Compound, Symmetry, Method, Result, experimental value
RhCeAs, No. 62, optB88-vdW, Ce spin magnetic moment ms 0.00 μ_B, -
fluorite-type praseodymium dihydride, -, optB88-vdW, a 5.549 Å, a = 5.517 Å (fcc)
γ-lithium aluminum oxide, -, HSE06+D3, a 5.101 Å; c-axis lattice parameter 6.181 Å, "a = 5.169, c = 6.268 Å (γ, tetragonal)"
scheelite-type strontium molybdate, -, revPBE, P-wave velocity 4.56 km/s; speed of sound (shear) 2.48 km/s; Debye temperature TD 327 K, "longitudinal speed of sound 5.106 km/s (298 K, Hill average from single-crystal elastic constants, ultrasonic pulse), transverse speed of sound 2.83 km/s (298 K, Hill average from single-crystal elastic constants, ultrasonic pulse), Debye temperature 373 K (calorimetric, relaxation calorimetry)"